Computed values

r2SCAN gives SrBi2SnO6 (space group R3) (at 4 GPa) a static dielectric constant of 37.2.

PBEsol+D3(BJ) gives BSiPN4 (space group R3) a calculated smallest direct gap of 4.558 eV.

PET-OMat-S (machine-learned potential) predicts that AlZn3 (space group R-3m) has a volume of 15.6 Å³/atom.

PET-OMAD-S (machine-learned potential) predicts that CaSr2Sb2 (space group P-3m1) has an elastic constant C44 of 20.39 GPa, a Poisson's ratio (Hill average) of 0.293, a longitudinal speed of sound in a polycrystal of 3.541 km/s, a transverse speed of sound in a polycrystal of 1.918 km/s and an elastic Debye temperature of 194.1 K.

SevenNet-l3i5 (machine-learned potential) gives AgCuIn2S4 (space group I-42m) a lowest optical phonon at the zone centre (negative if imaginary) of 46.65 cm⁻¹.

r2SCAN predicts that InGa5Sb6 (space group P3m1) has a lowest optical phonon at the zone centre (negative if imaginary) of 27.61 cm⁻¹.

HSE06 gives Ta2Mn3Si (space group R-3m) (remark: doubtful; without LO-TO splitting) a highest zone-center phonon frequency of 467 cm-1.

PET-OMAD-S (machine-learned potential) predicts that HfSnO4 (space group I-4m2) (+1.6% biaxial strain parallel to (110)) has a volume of 14.0 Å³/atom.

HSE06 predicts that Cs3PS3 (space group R3m) has a formation energy of -1.01 eV/atom.

MVS gives CsLiHfF6 (space group P312) a mean electron effective mass of 0.62 m_e.

HSEsol gives La2NiSn3 (space group Pmm2) (in the unit cell of La2NiGe3) a calculated band gap of 0.00 eV.

HSE06 predicts that Al3InNP2As (space group Pm) (remark: doubtful: it includes the strain energy of another functional's geometry) has a formation energy of -0.53 eV/atom.

MACE-MPA-0+D3(BJ) (machine-learned potential) gives CaSc2ZrO6 (space group R3) a bulk modulus of 149 GPa.

PBEsol gives ordered SrGe2Sb1.5As0.5 (space group Cm) (in the unit cell of Sr2Sn4Sb3As) a lowest optical phonon at the zone centre (negative if imaginary) of 23.45 cm⁻¹.

r2SCAN0 predicts that CaMnSe2O8 (space group C2/m) (on the lattice of CaMnS2O8) has a largest spin moment on one atom of 4.435 μB.

r2SCAN gives ordered Ta0.5Nb0.5WMo4 (space group P-1) (+1.2% biaxial strain parallel to (100)) (remark: without LO-TO splitting) a highest zone-center phonon frequency of 275 cm-1.

HISS predicts that Nb4Rh (space group I4/m) (remark: without LO-TO splitting) has a highest zone-center phonon frequency of 262 cm-1.

HSE12 gives ordered In1.5Ga0.5S1.5Se1.5 (space group R3) (-1% biaxial strain parallel to (0001)) a volume of 22.4 Å³/atom.

r2SCAN predicts that Ti3Zn2Al (space group P4/mmm) has a density of 5.397 g/cm³, a mean distance to the nearest neighbour of 2.778 Å, a lattice constant a of 2.817 Å, a lattice constant c of 11.69 Å and a mean distance from the Al site to its 12 nearest neighbours of 2.814 Å.

HSE06 gives Zr3Sb (space group Pm-3m) (in the unit cell of Ti3Sb) a calculated band gap of 0.00 eV.

PBEsol gives zinc titanium nitride (space group I-42d) a mean electron effective mass of 0.70 m_e.

LDA gives Al4Se3O2 (space group C2/m) a volume of 15.6 Å³/atom.

DD-r2SCANH predicts that AsGaO2S (space group P4mm) has a calculated smallest direct gap of 3.011 eV.

PET-OMAD-S (machine-learned potential) gives stannite-type Cu2HgSiTe4 (remark: without LO-TO splitting) a highest zone-center phonon frequency of 344 cm-1.

optB86b-vdW gives ordered In0.75Ga0.25Se0.75S0.25 (space group R3m) ([1-100]–[0001] shear strain: +4.5%) an energy relative to the unstrained cell of 1.384 meV/atom and a shear stress of 0.310 GPa.

PBEsol predicts that RhPt2Zn (space group Cmmm) has a volume of 14.1 Å³/atom.

r2SCAN+D4 gives Sb2OSe2 (space group C2/m) (remark: doubtful) a hole mass (harmonic mean over directions) of 0.751 m_e.

MS-PBEl predicts that rutile niobium dioxide (at 2.5 GPa) has a volume of 11.8 Å³/atom. Experiment gives NbO2 (I41/a) at ambient pressure a volume of 11.71 Å³/atom (diffraction).

HSE06 gives CsNaSe (space group P-6m2) a lowest optical phonon at the zone centre (negative if imaginary) of 51.40 cm⁻¹.

HSE06 gives ordered Hf0.5Ti0.5Ge2 (space group Amm2) (+1.2% biaxial strain parallel to (001)) a calculated band gap of 0.00 eV.

HSE06 gives thortveitite (scandium disilicate) (space group C2/m) (under uniaxial strain of +1% in the [001] direction) a calculated band gap of 6.38 eV.

HSE06 gives WC-type molybdenum mononitride (space group P-6m2) a volume of 9.8 Å³/atom. When MoN (P63mc) is measured, the volume is 10.01 Å³/atom (diffraction).